First-principles data

compound; symmetry; case; functional; remark; result; expt.
MgZn2SSe2; I-4m2, No. 119; (1 0 0) slab, 4.0 Å film; hybrid DFT (HSE06); -; calculated bandgap 3.62 eV; -
Pt7Ge; Fm-3m; neutral Pt-on-Ge antisite, 32-atom cell; DFT (r2SCAN); -; "mean radial displacement of the defect's first coordination shell (positive outward) 0.032 Å; max. displacement of host atoms 0.032 Å"; -
BaSr2Sc2O6; I4/mmm; neutral Sr interstitial, 33-atom cell; DFT (r2SCAN); -; max. displacement of host atoms 0.628 Å; -
Ca5Bi3O12; P-62m, No. 189; neutral Ca antisite on the Bi site, 40-atom cell, from the pure elements; DFT (r2SCAN); -; E_f -2.25 eV; -
Sc2Pd2Sn; R-3m; (0001) surface, 14.7 Å film; DFT (LDA); -; density of electronic states g(E) within roughly 0.2 eV on either side of the Fermi level 0.634 states/eV per atom; -
HfS3; P21/m; Te substituting for S (site 3 of 3), 1 in 24; DD-r2SCANH; -; "calculated largest Eg near the Fermi energy 1.975 eV; calculated electronic gap between occupied and empty levels 1.975 eV"; undoped HfS3 (ZrSe3 type, P21/m): optical gap = 2.8 eV (optical absorption)
Zr3WN6; Cmc2_1, No. 36; vanadium substitutional on W, 1 in 4; DFT (LDA); doubtful: it includes the strain energy of another functional's geometry; substitution energy 0.07 eV; -
MgCdZn4O6; C2/m, No. 12; (1 0 0) slab, 19.5 Å film; DFT-PBEsol; -; electron affinity (EA) 4.74 eV; -
Ba4Pt8AsP3; C222, No. 21; -; PET-MAD-S 1.6 (machine-learned potential); -; ΔHf -1.07 eV per atom; -
RbAuS2O8; P-1, No. 2; neutral H interstitial, 36-atom cell; DFT (LDA); -; "net μ_spin per cell 1 Bohr magnetons; largest local spin magnetic moment μ_spin 0.482 Bohr magnetons"; -
MnPd5As; P4/mmm, No. 123; Ge substitutional on As, 1 in 4; DFT (r2SCAN); -; substitution energy -0.03 eV; -
VW2CN2; P-6m2; (11-20) surface, 7.1 Å film; DFT (r2SCAN); -; density of electronic states g(E) within roughly 0.2 eV on either side of the Fermi level 0.502 states/eV per atom; -
copper(I) tetracyanoborate (CuBC4N4); P-43m, No. 215; Br substitutional on N, 1 in 16; hybrid DFT (HSE06); -; "average nearest-neighbor distance at the doped site 1.838 Å; ΔV_atom/V_atom 2.076 %"; -
Sr2RhPtN; P4/mmm; O substituting for N, 1 in 6; DFT (r2SCAN); -; density of electronic states g(E) within roughly 0.4 eV on either side of the Fermi level 0.300 states/eV per atom; -
clinoenstatite-type magnesium metagermanate; -; Au substitutional on Mg (site 1 of 2), 1 in 8; DFT-PBEsol; -; "calculated largest Eg near the Fermi energy 1.144 eV; calculated electronic gap between occupied and empty levels 0.306 eV"; undoped MgGeO3 (Pbca): optical gap = 5.68 eV (polycrystal, 295 K, diffuse reflectance)
stannite Cu2CdGeTe4; -; Ag substitutional on Cu, 1 in 8; DFT (r2SCAN); -; "calculated largest Eg near the Fermi energy 0.403 eV; calculated electronic gap between occupied and empty levels 0.131 eV"; -